Calculated properties

r²SCAN+U predicts that LiMnPO5 in No. 155 has a maximum local magnetic moment of 2.45 μB, a μ_0M_s of 0.00 T and an energetic preference for ferromagnetism over the lowest-lying alternative ordering of -4 meV per magnetic atom. r²SCAN+rVV10 gives NaCuFe2Se4 in No. 8 a theoretical density of 4.46 g/cm³, a decomposition energy (negative if stable) of 35 meV per atom and an atomisation energy per atom of 3.76 eV per atom. r2SCAN meta-GGA gives Au2P7 in C2/m a magnetization M of 0.00 μB per atom. DFT (PBE) predicts that ScIr3B2 in No. 191 has a theoretical density of 13.64 g/cm³, an atomisation energy per atom of 7.05 eV per atom and a N(E_F) of 0.17 per eV per atom. r2SCAN meta-GGA predicts that B2 TiBe has a magnetization M of 0.00 μB per atom. r2SCAN meta-GGA gives Ni2In-type dicobalt germanide a magnetization M of 0.00 μB per atom. r2SCAN meta-GGA gives RbCuO in No. 141 a magnetization M of 0.00 μB per atom. DFT (PBE) gives Ti4H7 in No. 215 a theoretical density of 3.87 g/cm³, a decomposition energy (negative if stable) of 2 meV per atom, an atomisation energy per atom of 3.83 eV per atom and a N(E_F) of 0.55 per eV per atom. r2SCAN meta-GGA predicts that alpha-trititanium pentoxide has an average volume per atom of 11.5 Å³ per atom. Measurements on Ti3O5 (Cmcm) find a volume of 10.77 Å³/atom (diffraction). HSE06 hybrid DFT predicts that AlBSO6 in No. 1 has an average volume per atom of 14.5 Å³ per atom. PBE force theorem, Monte Carlo predicts that Mn3Ni8Sb5 in No. 221 (transition: Curie) has a magnetic ordering temperature T_C (force theorem) of 208 K. r2SCAN meta-GGA gives Sc6FeSb2 in No. 189 a maximum local magnetic moment of 2.38 μB, a μ_0M_s of 0.05 T, a magnitude of the spin polarisation of the Fermi-level density of states of 56 % and an energetic preference for ferromagnetism over the lowest-lying alternative ordering of 18.6 meV per magnetic atom. DFT (PBE) gives CeLuIr4Si4 in No. 123 a bulk modulus of 173 GPa. r2SCAN meta-GGA gives Gd3IrAuIn in No. 156 a magnetization M of 0.00 μB per atom. r2SCAN meta-GGA gives CrVAsO6 in P312 an enthalpy of formation of -2.00 eV per atom. r²SCAN+U predicts that melilite-type La2Be2GeO7 (ISPIN = 1) has an enthalpy of formation of -3.18 eV per atom. r2SCAN meta-GGA predicts that cesium pentafluoroaluminate in No. 123 has a clamped-ion permittivity ε_∞ computed with the r2SCAN functional of 1.99. DFT-LDA gives LiTl2GaF6 in No. 225 (compare: mixture) a DFT-LDA atomic volume of 12.86 Å³ per atom and an E_f (LDA) of -2.547 eV per atom. r2SCAN meta-GGA predicts that Ti3NbC2 in No. 166 has a magnetization M of 0.05 μB per atom. r2SCAN meta-GGA predicts that KZn2P2 in No. 139 has a theoretical density of 3.60 g/cm³ and a N(E_F) of 0.38 per eV per atom. r²SCAN+U predicts that BeMnF4 in No. 121 has a magnetization M of 0.00 μB per atom. r2SCAN meta-GGA gives Nb2Co3Ga in No. 194 an average volume per atom of 13.7 Å³ per atom. r2SCAN meta-GGA gives MnCuZn2 in No. 225 a theoretical density of 7.81 g/cm³, a decomposition energy (negative if stable) of 19 meV per atom, an atomisation energy per atom of 2.61 eV per atom and a N(E_F) of 0.34 per eV per atom. PBE+U gives Cu2Mn3O8 in No. 12 a magnetization M of 0.54 μB per atom.